When YInSi2O7 (C2) (-2% uniaxial strain along [001]) is calculated with GGA-PBE, the lattice parameter along the a axis is 6.854 Å, the lattice constant b is 8.956 Å, the unit-cell parameter c is 4.668 Å, the calculated density is 4.402 g/cm3, the mean nearest-neighbor separation is 1.744 Å and the minimum distance from In to its nearest neighbors is 2.184 Å.

We ran GGA-PBE on ordered SrHf0.5Zr0.5O3 (Amm2) (at 8 gigapascals) and found that its lattice parameter along the a axis is 8.186 Å, its lattice constant b is 5.788 Å, its unit-cell parameter c is 5.794 Å, its calculated density is 6.545 g/cm3, its mean nearest-neighbor separation is 2.182 Å and its minimum distance from Zr to its nearest neighbors is 2.030 Å.

We ran PBE+U on Na2Li2VO4 (Cmcm) and found that its lattice parameter along the a axis is 9.146 Å, its lattice constant b is 7.933 Å and its unit-cell parameter c is 6.331 Å.

We ran GGA-PBEsol on LiTiWO5 (Amm2) (under uniaxial strain of +1.5% in the [001] direction) and found that its lattice parameter along the a axis is 10.08 Å, its lattice constant b is 3.761 Å, its unit-cell parameter c is 9.854 Å, its calculated density is 5.666 g/cm3, its mean nearest-neighbor separation is 1.878 Å and its minimum distance from O to its nearest neighbors is 1.807 Å.

We ran GGA-PBE on CoCu (P3m1) (ε_biax = +1% in the (0001) plane) and found that its lattice parameter along the a axis is 2.535 Å, its unit-cell parameter c is 16.76 Å, its calculated density is 8.718 g/cm3, its mean nearest-neighbor separation is 2.508 Å, its minimum distance from Cu to its nearest neighbors is 2.535 Å and its longest Cu–neighbour distance in the first coordination sphere is 2.589 Å.

We ran r²SCAN on ordered WGe0.5Si1.5 (Cm) and found that its lattice parameter along the a axis is 8.533 Å, its lattice constant b is 3.241 Å, its unit-cell parameter c is 6.487 Å, its calculated density is 10.50 g/cm3, its mean nearest-neighbor separation is 2.599 Å and its ∠(a, c) of the conventional cell is 112.3 °.

We ran GGA-PBEsol on ordered InAs0.75P0.25 (P-43m) and found that its lattice parameter along the a axis is 6.037 Å, its calculated density is 5.397 g/cm3 and its mean nearest-neighbor separation is 2.592 Å.

When KTl2CrO3 (Pnma) is calculated with PBE+U, the lattice parameter along the a axis is 7.325 Å, the lattice constant b is 7.085 Å and the unit-cell parameter c is 10.87 Å.

When Fe2Se3O9 (P63/m) is calculated with r²SCAN (remark: not the ground state), the lattice parameter along the a axis is 7.903 Å, the unit-cell parameter c is 7.345 Å, the calculated density is 4.118 g/cm3, the mean nearest-neighbor separation is 1.737 Å, the minimum distance from Se to its nearest neighbors is 1.697 Å and the longest Se–neighbour distance in the first coordination sphere is 1.734 Å. In the lab, it shows a = 7.872, c = 7.326 Å (single crystal, single-crystal X-ray diffraction).

When Cd2ZnS2Se (P3m1) (ε_biax = +0.75% in the (0001) plane) is calculated with GGA-PBEsol, the lattice parameter along the a axis is 4.083 Å, the unit-cell parameter c is 20.09 Å, the calculated density is 4.960 g/cm3, the mean nearest-neighbor separation is 2.477 Å, the minimum distance from S to its nearest neighbors is 2.437 Å and the longest S–neighbour distance in the first coordination sphere is 2.529 Å.

When Ca3CdF8 (Cmmm) (under uniaxial strain of -3% in the [001] direction) is calculated with GGA-PBE, the lattice parameter along the a axis is 7.928 Å, the lattice constant b is 11.07 Å, the unit-cell parameter c is 3.777 Å, the calculated density is 3.852 g/cm3, the mean nearest-neighbor separation is 2.351 Å and the minimum distance from Ca to its nearest neighbors is 2.350 Å.

When Gd2MnAlO6 (R-3) (at 8 gigapascals) is calculated with GGA-PBE, the lattice parameter along the a axis is 5.388 Å, the unit-cell parameter c is 12.76 Å, the calculated density is 7.649 g/cm3, the mean nearest-neighbor separation is 1.971 Å, the minimum distance from Al to its nearest neighbors is 1.885 Å and the longest Al–neighbour distance in the first coordination sphere is 1.885 Å.

When Ti2Rh5Co2Al5 (P4mm) is calculated with GGA-PBEsol, the lattice parameter along the a axis is 2.943 Å, the unit-cell parameter c is 21.05 Å, the calculated density is 7.857 g/cm3 and the mean nearest-neighbor separation is 2.543 Å.

When a nanosheet of W2MoS6 (uniaxial strain εyy = +1.6%, y in-plane and ⊥ shortest lattice vector) is calculated with GGA-PBEsol, the lattice parameter along the a axis is 3.133 Å, the lattice constant b is 16.59 Å, the mean nearest-neighbor separation is 2.396 Å, the distance between the outermost atomic planes is 3.121 Å, the minimum distance from S to its nearest neighbors is 2.393 Å and the longest S–neighbour distance in the first coordination sphere is 2.413 Å.

We ran PBE+D3(BJ) on Ti2P2As3I3 (Cm) (under uniaxial strain of -1.5% in the [010] direction) and found that its lattice parameter along the a axis is 6.908 Å, its lattice constant b is 10.94 Å, its unit-cell parameter c is 6.753 Å, its calculated density is 5.242 g/cm3, its mean nearest-neighbor separation is 2.442 Å and its minimum distance from As to its nearest neighbors is 2.247 Å.

When C15 CaPt2 (Fd-3m) (at 1.5 gigapascals) is calculated with GGA-PBE, the lattice parameter along the a axis is 7.682 Å, the calculated density is 12.61 g/cm3, the mean nearest-neighbor separation is 2.872 Å and the mean distance d_avg of the 6 nearest atoms from the Pt site is 2.716 Å. Measurements on CaPt2 (MgCu2 type, Fd-3m) at ambient pressure find a = 7.614 Å.